Simulation summary

r2SCAN meta-GGA predicts that antiperovskite Mn3CuN in Pm-3m has a ΔE_f of -0.32 eV per atom.

r2SCAN+rVV10 gives Lu3As2Se in P-3m1 an elongation of the Wulff shape of 1, a flatness of the Wulff polyhedron of 1.03, a Wulff area ratio A_{hkl}/A_total for the dominant form of 93 %, an average surface energy γ_avg of the Wulff particle of 0.939 J m-2, a ΔE_f (5 nm particle) of -1.620 eV per atom and a sphericity of the equilibrium crystal shape of 0.82.

DD-r2SCANH with spin-orbit coupling gives BaSnO2 in P21/c an excess of the smallest direct bandgap over the fundamental bandgap at the DD-r2SCANH level of 0.02 eV.

r2SCAN+rVV10 predicts that Bi4GeSe7 in P-3m1 has a ΔE_f of -0.39 eV per atom.

r2SCAN meta-GGA gives RhPtBe2 in Fm-3m a net magnetic moment μ of 0.00 μB per atom.

r2SCAN+rVV10 predicts that the (211) surface of Tl3NbTe4 in I-43m has a surface energy of 0.30 J m-2.

r2SCAN meta-GGA predicts that the MnGa7Si8O28(10-1) surface in P1 has a surface energy of 1.01 J m-2.

the study of a defect (r2SCAN, against HSE06's band edges) predicts that the oxygen self-interstitial in SrAl2O4 in P21 has an E_form (mid-gap Fermi level, growth conditions favoring the defect) of 2.16 eV and an interstitial formation energy at mid-gap (elemental reference) of 1.06 eV.

r2SCAN meta-GGA predicts that HoNiGa4 in Cmcm (no spin) has a volume per atom of 16.6 Å3/atom. Measurements on HoNiGa4 (Cmcm) find a volume of 16.76 Å³/atom (diffraction).

the Bethe-Salpeter equation (on r2SCAN's bands, from HSE06's gap) gives monoclinic InTaO4 (gap: HSE06) an energy of the lowest optically active exciton (with E_g from HSE06) of 4.89 eV.

r2SCAN meta-GGA gives Ti47MoIn16 in Cm a bulk modulus B_0 of 103 GPa.

HSE06 hybrid DFT predicts that CaPbAl4O8 in Imm2 has a computed E_gap of 5.25 eV.